Ba6GeO8 (space group Fm-3m) was studied in DFT (r2SCAN), where its shear modulus G equals 40 GPa and its elastic modulus equals 102 GPa.
Pd7Ag (space group Fm-3m) was studied in DFT (r2SCAN), where its shear modulus G equals 54 GPa and its elastic modulus equals 147 GPa.
the thallium vanadium oxide Tl4V2O7 (space group No. 164) was studied in r²SCAN+rVV10, where its shear modulus G equals 17 GPa and its elastic modulus equals 46 GPa.
Within DFT (r2SCAN), B6P (space group R-3m) is found to have a shear modulus G of 203 GPa and an elastic modulus of 460 GPa. Experimentally, it has a shear modulus of 205 GPa (polycrystal, derived from nanoindentation modulus and X-ray bulk modulus) and a Young's modulus of 454 GPa (polycrystal, nanoindentation).
the hafnium silicide Hf5Si3 (space group No. 193) was studied in DFT-PBEsol, where its shear modulus G equals 93 GPa and its elastic modulus equals 232 GPa.
Within DFT (r2SCAN), the silver cadmium aluminum telluride AgCd2AlTe4 (space group No. 121) is found to have a shear modulus G of 15 GPa and an elastic modulus of 41 GPa.
Within DFT (r2SCAN), InAsSe (space group No. 156) is found to have a shear modulus G of 13 GPa and an elastic modulus of 32 GPa.
Within r²SCAN+rVV10, Ca2BiVO6 (space group Cmc21) is found to have a shear modulus G of 35 GPa and an elastic modulus of 90 GPa.